Simulation summary

| Formula | Space group | Case | Theory | Remark | Result | measured |
|---|---|---|---|---|---|---|
| C15 ZrZn2 | Fd-3m | - | WC | - | mean density of states in a window of roughly ±0.2 eV centred on EF 1.275 states/eV per atom | - |
| In4Ga3As3Sb4 | Cm | - | mBJ | - | effective mass of electrons 0.04 m₀ | - |
| ordered In0.5Ga0.5P0.5Sb0.5 | P3m1 | biaxial ε∥ = +2%, (0001) plane | PET-MAD-S 1.6 (machine-learned potential) | without LO-TO splitting | ω_max(Γ) 303 cm⁻¹ | - |
| MnTe2 | Pa-3 | on the lattice of RuTe2 | PBE | - | mean density of states in a window of roughly ±0.4 eV centred on EF 0.868 states/eV per atom; spin polarization around the Fermi energy -33.54 %; G_VRH 39.08 GPa; polycrystalline Young's modulus (Hill) 80.52 GPa; elastic stiffness c11 97.31 GPa; elastic stiffness c12 -5.82 GPa | - |
| Hf2Ta3WC6 | Cm | biaxial ε∥ = +2%, (001) plane | PBEsol | - | mean density of states in a window of roughly ±0.4 eV centred on EF 0.316 states/eV per atom | - |
| 3C-SiC | - | biaxial ε∥ = +1.5%, (110) plane | PET-OMat-S (machine-learned potential) | - | volume 10.8 A^3/atom | unstrained SiC (F-43m): volume 10.35 Å³/atom (diffraction) |
| AgCd2CCl | Pmm2 | ordered P4mm structure | r2SCAN+D3(BJ)-ATM | - | volume 18.3 A^3/atom | - |
| LuNbO4 | P-4m2 | at p = 8 GPa | PW91 | doubtful | effective mass of electrons 0.57 m₀ | - |